DFT results

GaSe (gallium(II) selenide) [No. 225] | OFR2 | energy of formation: -0.4 eV per atom [expt.: GaSe (phase not stated): formation enthalpy = -161.2 kJ/mol]
AlSbO3 [No. 160] | GGA-PBEsol | energy of formation: -2.2 eV per atom
GaIn3N2SbAs [No. 8] | r²SCAN (remark: doubtful: differences from other cells or methods may come from unequal k-meshes, smearings or other settings) | highest zone-centre vibration of the computed cell: 522.4 cm⁻¹
BaPtSi3 [I4mm] | r2SCAN+SOC | energy of formation: -0.6 eV per atom
SnLa3O [No. 221], biaxially strained by +1.6% in the (001) plane, cell otherwise fixed | r²SCAN | density of states within about 0.2 eV of the Fermi level: 0.987 states/eV per atom | energy relative to the unstrained cell: 7.178 meV/atom | mean in-plane stress, positive in tension: 2.590 GPa
Ba2NF [No. 166] | BEEF-vdW | volume: 24 Å³ per atom
1T-PtS2 [P-3m1] | SCAN+rVV10 | volume: 19 Å³ per atom [expt.: volume = 18.26 Å³/atom (diffraction)]
ordered Mg0.8Zn0.2O [No. 87] | PBEsol0 | computed smallest direct gap: 6.573 eV
Ni6CuNb [No. 65] | PBEsol+SOC | density of states within about 0.4 eV of the Fermi level: 1.224 states/eV per atom
W2Ta2Si7Ge [I4mm] | GGA-PBEsol (remark: without LO-TO splitting) | top optical phonon: 405 cm⁻¹
V2BiTaO10 [No. 38] | PBEsol+U (remark: without LO-TO splitting) | top optical phonon: 960 cm⁻¹
CdSbO2F [No. 11] | DFT-LDA | mean electron mass: 0.98 electron masses
CuYSrS3 [No. 63] | GGA-PBEsol | hole mass (harmonic mean over directions): 0.575 m_e
ordered ZnS0.2Se0.8 [No. 160] | Stillinger-Weber (force field) (remark: without LO-TO splitting) | top optical phonon: 438 cm⁻¹
ZrK2TeO6 [No. 225] | LDA+U | shear modulus (Hill average): 115.2 GPa | Young's modulus (Hill average): 283.9 GPa | elastic constant C11: 395.8 GPa | elastic constant C12: 67.55 GPa | elastic constant C44: 90.58 GPa
TlHSe [No. 2] | HSE06+D3(BJ) | lowest optical phonon at the zone centre (negative if imaginary): 28.05 cm⁻¹
Sn2Ni [No. 58] | HISS+SOC (remark: doubtful: it relaxed to a cell whose proportions differ from the given one's by over 8%) | computed band gap: 0.0 eV
B3N2P [No. 119], under uniaxial strain of -2.4% in the [110] direction | GFN1-xTB (tight binding) | computed smallest direct gap: 3.869 eV
Y3SbTe2 [No. 164] | PET-OMat-S (machine-learned potential) | shear modulus (Hill average): 25.10 GPa | Young's modulus (Hill average): 66.09 GPa | elastic constant C11: 94.53 GPa | elastic constant C12: 35.53 GPa | elastic constant C13: 51.37 GPa | elastic constant C33: 74.78 GPa
zinc-blende ZnTe | optB88-vdW | volume: 29 Å³ per atom [expt.: volume = 28.22 Å³/atom (diffraction)]
InScSe2 [No. 166] | r²SCAN | lowest optical phonon at the zone centre (negative if imaginary): 43.27 cm⁻¹
Ga2NAs [No. 115], applied [110]–[001] shear of +4.5% | HSE | computed smallest direct gap: 0.551 eV | energy relative to the unstrained cell: 8.103 meV/atom | shear stress: 3.494 GPa
LuHBr2 [No. 194] | r2SCAN+D3(BJ) | mean electron mass: 0.80 electron masses
Mg6InSn [P-6m2] | optB88-vdW | density of states within about 0.2 eV of the Fermi level: 0.349 states/eV per atom
AlFeMnMo [No. 99], +3.6% biaxial strain parallel to (100) | HSEsol | volume: 13 Å³ per atom
SrCu5 [F-43m] | WC | density of states within about 0.2 eV of the Fermi level: 0.575 states/eV per atom
Ti2Co3Al [R-3m] | r²SCAN | density: 6.592 g/cm³ | mean distance to the nearest neighbour: 2.467 Å | lattice constant a: 4.821 Å | lattice constant c: 11.24 Å | mean distance from the Ti site to its 16 nearest neighbours: 2.813 Å
Mg4SrRb [No. 216] | r2SCAN+D3(BJ) (remark: doubtful) | density of states within about 0.2 eV of the Fermi level: 0.769 states/eV per atom
Na2KSb [No. 225], -0.8% biaxial strain parallel to (001) | HSE06@PBE | computed smallest direct gap: 1.480 eV [expt.: unstrained Na2KSb (Fm-3m): band gap = 1.0 eV]
Cd2Ir [No. 225], fixed IrIn2 cell | r²SCAN | computed band gap: 0.0 eV
Ga2CuAgTe3S [No. 8] | r²SCAN | volume: 26 Å³ per atom
Ti2ZrHfS8 [No. 156], under uniaxial strain of -3% in the [11-20] direction | r2SCAN+D3(BJ) | energy relative to the unstrained cell: 8.869 meV/atom | uniaxial stress, positive in tension: -4.652 GPa